Simulation summary

In the lab, V5S8 (C2/m) shows an ordered moment of 1.5 μB (for V, neutron diffraction). Within DFT (PBEsol), V5S8 in C2/m (remark: doubtful: the moment doesn't fit the electron count, so bands are partly filled on this k-mesh) is found to have a density of states within about 0.4 eV of the Fermi level of 0.662 states/eV per atom, a spin polarisation near the Fermi level of 18.44 % and a largest spin moment on one atom of 1.361 μB. Within DFT (PBEsol), substitutional Se on the Sb site (Se_Sb) in N2SbU2 in P-3m1, trigonal (1-in-6 replacement) is found to have a density of states within about 0.4 eV of the Fermi level of 1.766 states/eV per atom, a spin polarisation near the Fermi level of 62.10 %, a net spin moment of the cell of 17.97 μB and a largest spin moment on one atom of 1.194 μB. Substitutional Au on the Cu site (Au_Cu) (next to 6 Ag and 6 Cu) in Ag2Cu7 in R-3, rhombohedral (1-in-28 replacement) was studied in SOGGA11, where its density of states within about 0.4 eV of the Fermi level equals 0.305 states/eV per atom. Within r2SCAN meta-GGA, a neutral missing In atom (v_In) in In3Ir2Sc3 in P-62m, hexagonal (24-atom host supercell) is found to have a density of states within about 0.4 eV of the Fermi level of 0.598 states/eV per atom. Co4FeSb4 in I4/m, tetragonal was studied in DFT (PBEsol), where its density of states within about 0.4 eV of the Fermi level equals 0.799 states/eV per atom, its spin polarisation near the Fermi level equals -22.95 % and its largest spin moment on one atom equals 2.416 μB. Al2GaTe3 in C2/m, monoclinic was studied in SCAN, where its density of states within about 0.4 eV of the Fermi level equals 0.314 states/eV per atom. Substitutional Cd on the Si site (Cd_Si) in Si3Y5 in P63/mcm, hexagonal (Cd doping level: 16.7%) was studied in r2SCAN meta-GGA, where its density of states within about 0.4 eV of the Fermi level equals 0.697 states/eV per atom. Substitutional Sb on the Nb site (Sb_Nb) in delta′-niobium nitride (1-in-18 replacement) was studied in HSE06 hybrid DFT, where its density of states within about 0.4 eV of the Fermi level equals 0.150 states/eV per atom.